MgPd3Cu2 in P-3m1, +4.5% biaxial strain in the (10-10) plane / EAM (force field) / cell volume per atom 15.6 Å³/atom
HfTi$_2$CrN$_4$ in Cmmm, ε = +1% along [010], all other strain components zero / PET-OMat-S (machine-learned potential) / strain-induced change in total energy 1.459 meV/atom / longitudinal stress in uniaxial tension (+) or compression (−) 4.659 GPa
ScSiSe$_3$ in R$\bar{3}$, +3% (0001) biaxial strain / HSE06+D3 / lattice constant a 6.667 Å / lattice parameter c 20.22 Å / mass density 3.967 g cm⁻³ / mean distance to the closest neighbouring atom 2.381 Å / shortest Se–X distance (X in the first shell) 2.299 Å / distance from Se to its farthest first-shell neighbor 2.299 Å
C6H3Cl3 in C2/c, at 4 GPa / LDA (VWN) / electron effective mass 2.23 m0
In4GaScN6 in Pmm2 / PET-OMAD-S (machine-learned potential) / cell volume per atom 14.5 Å³/atom
Ni$_6$Nb$_7$ in R$\bar{3}$m, at 10 GPa / DFT (r2SCAN) / volume change -4.253 %
Lu4AsTe3 in Cmmm / DFT (r2SCAN) / calculated bandgap energy 0.00 eV
In$_4$P$_2$AsSb in Pmm2 / PET-OMat-S (machine-learned potential) / cell volume per atom 29.6 Å³/atom
C10H12N2 in P21/c, at 0.5 GPa / CAM-B3LYP / calculated bandgap energy 7.97 eV
ZnMg$_3$S$_3$Te in Pm / hybrid DFT (HSE06) / optical absorption threshold at 10 per micron 4.380 eV / reflectivity at 589 nm 14.21 % / index of refraction n for 589 nm light 2.210 / extinction coefficient at 589 nm 0.000 / index of refraction n for 193 nm light 2.700 / extinction coefficient at 193 nm 1.304
SnIn$_2$MnO$_6$ in R3 / DFT (PBEsol) / cell volume per atom 12.3 Å³/atom
Cd$_3$MgS$_3$Se in Pmm2 / DFT (r2SCAN) / calculated bandgap energy 0.55 eV
In$_3$Pd$_2$ in P6$_3$/mmc / DFT (PBEsol) / calculated bandgap energy 0.00 eV
BaVS3 in Pm-3m, at 6 GPa / DFT (PBEsol) / cell volume per atom 19.2 Å³/atom; vs expt.: BaVS3 (P63/mmc) at ambient pressure: volume 21.97 Å³/atom (diffraction)
HgCoRhTa in I$\bar{4}$m2 / DFT (PBEsol) / cell volume per atom 14.8 Å³/atom
CdZn5S4Te2 in R3 / hybrid DFT (HSE06) / calculated bandgap energy 2.15 eV